First-principles data

formula	symmetry	case	method	atomic volume [A^3/atom]	expt.
cubic InAlSb2	F-43m	-	DFT (PBE)	33.4	-
rhombohedral AlBNAs	R3m	-0.75% (10-10) biaxial strain	DFT (PBEsol)	12.2	-
trigonal CdHgZnSe3	P3m1	-	Stillinger-Weber (force field)	26.0	-
Ir2PtCuAl8	C222	-	DFT (PBEsol)	15.6	-
rhombohedral sodium tantalum oxide	R3c	-	PET-MAD-S 1.6 (machine-learned potential)	11.8	NaTaO3 (Pnma): volume 12.54 Å³/atom (diffraction)
orthorhombic TaTiRu2Rh2Co2	Pmmm	-2.4% (001) biaxial strain	DFT (PBEsol)	12.9	-
Pd3NiSi8	Cmmm	-	PW91	16.0	-
trigonal Hf2TaC2N	P-3m1	-	DFT (PBE)	11.7	-
tetragonal Mg3Zn3As4	P-42m	-	DFT (PBE)	22.4	-
rhombohedral NaTiNBr	R3m	-	revPBE	17.0	-
tetragonal yttrium nickel borocarbide	I4/mmm	at p = 9 GPa	DFT (PBE)	10.4	-
orthorhombic MoAl	Cmmm	-	DFT (r2SCAN)	15.1	-
hexagonal LaAuAl	P6_3/mmc	-	DFT (r2SCAN)	24.4	-
monoclinic Al4AsSb2P	Pm	-	DFT (PBE)	26.0	-
trigonal WSiGe	P3_212	-1.5% uniaxial deformation along [0001]	DFT (r2SCAN)	14.1	-
tetragonal Pt6SnSi	P4/mmm	at p = 1.5 GPa	DFT (PBEsol)	15.2	-
InGa2AlP4	Pm	-	DFT (PBE)	22.1	-
orthorhombic GeSiO4	Cmmm	+1.6% (001) biaxial strain	DFT (r2SCAN)	8.8	-
orthorhombic Zr2CuAuIn	Cmmm	-	AM05	18.8	-
tetragonal zirconium silicon sulfide	P4/nmm	-0.8% uniaxial deformation along [100]	DFT (PBE)	17.1	unstrained ZrSiS (P4/nmm): volume 16.86 Å³/atom (diffraction)
rhombohedral Pb2TeS	R-3m	-	DFT (PBEsol)	29.2	-
cubic LiCaF3	Pm-3m	-	PET-MAD-S 1.6 (machine-learned potential)	10.1	-
tetragonal HfTiNbN3	I4mm	-	PET-OMat-S (machine-learned potential)	10.9	-
orthorhombic PbSiGe2	Pmm2	+1.6% uniaxial deformation along [100]	DFT (PBEsol)	26.2	-